Calculated properties

## NaAuO (I4/mmm)
r2SCAN results
volume: 16.9 Å³/atom

## K2CoBr6 (R-3m)
r²SCAN+U+rVV10 results
volume: 28.3 Å³/atom

## NbCuSi (Pnma)
r2SCAN results
volume: 13.9 Å³/atom

## 4H-ZnSe (P63mc)
r2SCAN results
volume: 22.8 Å³/atom
expt.: ZnSe (F-43m): volume 22.76 Å³/atom (diffraction)

## Y9In3C2 (P-3m1)
r2SCAN results
volume: 25.4 Å³/atom

## Fe2ZrGe (Fm-3m)
r2SCAN results
volume: 14.2 Å³/atom

## Cd2TeS (R3m)
r²SCAN+rVV10 results
volume: 29.6 Å³/atom

## Ca3AuAl3Ge2 (P-62m)
r2SCAN results
volume: 20.6 Å³/atom